Simulation summary

We ran HISS on In6P2AsSb3 [P3m1] (remark: doubtful: the gap is so narrow that the bands may be inverted) and found that its electron effective mass m* is 0.05 m_0.
When ZnBa2Ge [Fm-3m] is calculated with SevenNet-0 (machine-learned potential), the minimum optical phonon frequency ω_min at the Γ point (imaginary modes negative) is 36.93 cm⁻¹.
We ran PET-OMat-S (machine-learned potential) on Ga2In3Sb3Te3 [Pmm2] and found that its isotropic shear modulus μ (Hill approximation) is 13.36 GPa, its isotropic Young's modulus in the Voigt–Reuss–Hill (VRH) scheme is 33.59 GPa, its maximum zone-centre vibrational frequency of the computational cell is 201.5 cm⁻¹, its formation energy referenced to the Pmm2 phases of Ga5Sb3Te3 and In5Sb3Te3 is 3.054 meV atom⁻¹, its Hill-averaged Poisson ratio is 0.257 and its isotropic aggregate VP is 2.798 km s⁻¹.
When epsilon-FeSi [P213] (+3% biaxial strain in the (001) plane) is calculated with r²SCAN, the density ρ is 6.260 g/cm³, the average nearest-neighbor distance is 2.274 Å, the minimum first-shell coordination distance d_min of Fe is 2.274 Å, the maximum first-shell bond length around iron is 2.761 Å and the perpendicular strain ε⊥ along the (001) normal is -1.766 %. As measured, unstrained FeSi (cubic, P213) has a density of 6.09 g/cm³ (theoretical density).
When FeZnSb [P4/nmm] (cell parameters taken from CuFeSb) is calculated with PBEsol+SOC, the N(E) within ~0.2 eV of EF is 0.918 states/eV per atom, the maximum atom-resolved spin moment is 2.207 μB and the largest magnitude of the atomic orbital moment μL is 0.092 μB.
We ran SevenNet-l3i5+D3(BJ) (machine-learned potential) on 3R-GaSe (uniaxial strain ∥ [1-100]: -2%) and found that its V/N is 24.3 Å3/atom. In the lab, unstrained GaSe (P63/mmc) shows a volume of 24.24 Å³/atom (diffraction).
When Al5AsSb4 [R3m] (at 6 GPa) is calculated with GGA-PBEsol, the computed direct gap Eg,dir is 0.609 eV.
When B3N2P [I-4m2] (-0.8% uniaxial strain along [110]) is calculated with PBEsol+D3(BJ), the computed direct gap Eg,dir is 1.511 eV.